First-principles data

We ran N12 on cubic ZrAu2Al (Fm-3m, no. 225) and found that its atomic volume is 17.9 Å³/atom.

We ran r2SCAN on Y6In2GaP3 (C2/m) (-0.5% biaxial strain in the (010) plane) and found that its atomic volume is 25.5 Å³/atom.

We ran PBEsol on hexagonal Zr5TaC2N4 (P-6m2, no. 187) and found that its atomic volume is 11.8 Å³/atom.

We ran r2SCAN+D3(BJ)-ATM+SOC on TaVMo2 (C2/m) and found that its atomic volume is 15.5 Å³/atom.

We ran TM on trigonal Fe2Co3Si (P-3m1, no. 164) and found that its atomic volume is 10.9 Å³/atom.

We ran PBEsol on tetragonal WFeIrRh (I-4m2, no. 119) and found that its atomic volume is 13.6 Å³/atom.

We ran PET-MAD-S 1.6 (machine-learned potential) on tetragonal ordered Ba0.5Sr0.5Ga (P4/mmm, no. 123) and found that its atomic volume is 31.4 Å³/atom.

When CuGaGe (P4/nmm) is calculated with r2SCAN+SOC, the atomic volume is 16.3 Å³/atom.

Experiment gives unstrained As (R-3m) a volume of 21.52 Å³/atom (299 K, diffraction). We ran rVV10 on gray arsenic (ε_[11-20] = -3%, uniaxial) and found that its atomic volume is 24.0 Å³/atom.

We ran PET-OMat-S (machine-learned potential) on rhombohedral Rb3TaSeTe3 (R3m, no. 160) and found that its atomic volume is 43.9 Å³/atom.

In experiments on SiP (Cmc21), the volume is 20.64 Å³/atom (293 K, diffraction). When SiP (R-3m) is calculated with r2SCAN+rVV10, the atomic volume is 20.4 Å³/atom.

We ran PBEsol on orthorhombic GaB2Sb3 (Imm2, no. 44) and found that its atomic volume is 20.9 Å³/atom.

We ran PBEsol on inverse perovskite Sr3NSb (under biaxial strain of -2% in the (001) plane) and found that its atomic volume is 26.2 Å³/atom.

When monoclinic Ge3Si6C (Cm, no. 8) is calculated with r2SCAN, the atomic volume is 18.8 Å³/atom.

We ran LDA on Sc2TeSe (P-6m2) (+4.5% uniaxial strain along [0001]) and found that its atomic volume is 21.5 Å³/atom.

When rhombohedral CdSnAsSb (R3m, no. 160) (ε_[0001] = +1.5%, uniaxial) is calculated with HSE12, the atomic volume is 31.8 Å³/atom.

When monoclinic AlInB2PAs3 (Cm, no. 8) is calculated with r2SCAN, the atomic volume is 18.6 Å³/atom.

We ran HSE06 on monoclinic Ag2Al2STe3 (C2, no. 5) (pressure: 1.5 GPa) and found that its atomic volume is 27.4 Å³/atom.

We ran MACE-MPA-0 (machine-learned potential) on tetragonal LaY3Fe4C4 (I4mm, no. 107) and found that its atomic volume is 14.7 Å³/atom.

We ran revTPSS on cubic CuAuSn (F-43m, no. 216) and found that its atomic volume is 19.7 Å³/atom.

When RbNaCdS2 (I-4m2) is calculated with r2SCAN, the atomic volume is 26.7 Å³/atom.

When rhombohedral LaPd2Ga (R-3m, no. 166) is calculated with r2SCAN-L, the atomic volume is 20.9 Å³/atom.

When tetragonal Pb5SSe2Te2 (I4mm, no. 107) is calculated with MACE-MPA-0 (machine-learned potential), the atomic volume is 32.2 Å³/atom.

In experiments on FeS2 (Pa-3) at ambient pressure, the volume is 13.25 Å³/atom (diffraction). We ran PET-MAD-S 1.6 (machine-learned potential) on pyrite FeS2 (Pa-3) (at 5 GPa) and found that its atomic volume is 12.7 Å³/atom.

When orthorhombic BaSrRh2Co2As4 (C222, no. 21) is calculated with SOGGA, the atomic volume is 18.9 Å³/atom.

We ran HSE06 on Zr3Nb2WN6 (P3m1) and found that its atomic volume is 11.0 Å³/atom.

We ran HSE06 on tetragonal ordered Ba2Sb0.5P0.5 (P4/mmm, no. 123) and found that its atomic volume is 41.7 Å³/atom.

We ran PBEsol on orthorhombic Mo6B3C (Amm2, no. 38) (under biaxial strain of -1.5% in the (001) plane) and found that its atomic volume is 11.0 Å³/atom.

We ran HISS+SOC on monoclinic Ba3MoO6 (C2/m, no. 12) (under biaxial strain of +0.75% in the (001) plane) and found that its atomic volume is 16.7 Å³/atom.

When monoclinic Ca2LuWO6 (C2/m, no. 12) is calculated with r2SCAN+D3(BJ)-ATM, the atomic volume is 12.7 Å³/atom.

We ran r2SCAN on rhombohedral strontium telluride (R3m, no. 160) and found that its atomic volume is 38.2 Å³/atom.

When ScVO4 (I41/amd) is measured, the volume is 11.79 Å³/atom (296 K, diffraction). We ran PET-MAD-S 1.6 (machine-learned potential) on zircon-type scandium vanadate (I4_1/amd, no. 141) and found that its atomic volume is 11.8 Å³/atom.